Simulation summary

| Crystal | Symmetry | Functional | Volume [Å³/atom] | experiment |
|---|---|---|---|---|
| tetragonal BiOI | P4/nmm | r2SCANh | 25.5 | volume 24.34 Å³/atom (295 K, diffraction) |